- Pb2Sn2S3Te in Pmm2, -1.2% uniaxial strain along [100]: PBEsol energy relative to the unstrained cell 0.721 meV/atom, uniaxial stress, positive in tension -0.699 GPa
- In5BAs4Sb2 in P3m1: HISS volume 27.6 Å³ per atom
- Hf-Fe compound Hf3Fe in #63: LAK (remark: doubtful: it includes the strain energy of another functional's geometry) energy of formation 0.17 eV per atom
- Y-Cu-Zn-Ag compound Y6Cu2ZnAg3 in #107: SevenNet-l3i5 (machine-learned potential) volume 23.0 Å³ per atom
- Nb-Ir-Pb compound NbIrPb in #216: r2SCAN Poisson's ratio (Hill average) 0.343, longitudinal speed of sound in a polycrystal 4.384 km/s, transverse speed of sound in a polycrystal 2.141 km/s, elastic Debye temperature 260.7 K
- bct indium: r2SCAN volume 26.3 Å³ per atom [experiment: volume 26.14 Å³/atom (diffraction)]
- C10H24Cu2N4O8 in #2: HSE06+D3(BJ) (remark: not the ground state) largest spin moment on one atom 0.686 μB
- SrSnOSe2 in P212121: CAM-B3LYP theoretical smallest direct gap 5.249 eV
- nickel germanide (Ni3Ge) in #194: r2SCAN+rVV10 volume 10.9 Å³ per atom
- InAl5P2As4 in #156: PBEsol energy of formation -0.41 eV per atom
- Ti-Ta-Al compound Ti4TaAl5 in #123: r2SCAN volume 16.2 Å³ per atom
- MgY2S3 in P-3m1: PET-OMat-S (machine-learned potential) lowest optical phonon at the zone centre (negative if imaginary) 121.6 cm⁻¹
- LuWN3 in R3c: PBEsol static permittivity 66.3
- laughing gas in #62, under 4 GPa pressure: GLLB-SC (remark: doubtful) hole mass (harmonic mean over directions) 3.936 m_e
- indium zirconium tin nitride (InZr4SnN4) in #8: BEEF-vdW density of states within about 0.2 eV of the Fermi level 0.335 states/eV per atom
- InLaTeSe in #160: HSE06 theoretical smallest direct gap 1.856 eV
- Ti-Co-Ag compound Ti2CoAg in #139: LDA (remark: doubtful: it includes the strain energy of another functional's geometry) energy of formation -0.06 eV per atom
- Fe2YLaCGe2 in #8, uniaxial strain ∥ [100]: +1%, transverse dimensions constant: PBEsol density of states within about 0.2 eV of the Fermi level 0.539 states/eV per atom, energy relative to the unstrained cell 1.117 meV/atom, uniaxial stress, positive in tension 2.320 GPa
- Zn3Hg4Se2Te5 in #160: SOGGA volume 29.7 Å³ per atom
- V-Mn-Ir-Ni compound VMnIrNi in #47: PBEsol (remark: doubtful) orbital moment of the most magnetic element 0.011 μB, shear modulus (Hill average) 148.2 GPa, Young's modulus (Hill average) 369.2 GPa, Poisson's ratio (Hill average) 0.245, longitudinal speed of sound in a polycrystal 5.968 km/s, transverse speed of sound in a polycrystal 3.466 km/s
- C12H12S4 in P21/c, at 2 GPa: r2SCAN+D3(BJ) longest distance from H to its first shell of neighbours 1.094 Å, change in volume -9.526 %
- silica in #14: r2SCAN (remark: without LO-TO splitting) top optical phonon 1264 cm⁻¹ [experiment: SiO2 (rutile (stishovite), P42/mnm): highest zone-centre phonon 967 cm⁻¹ (Raman scattering)]
- Cu3AgZn2Si2Te8 in C2: MS-PBEl theoretical smallest direct gap 0.416 eV
- PbNa2SiSe4 in #121, using the Na2BaSiSe4 cell parameters: r2SCAN theoretical smallest direct gap 2.000 eV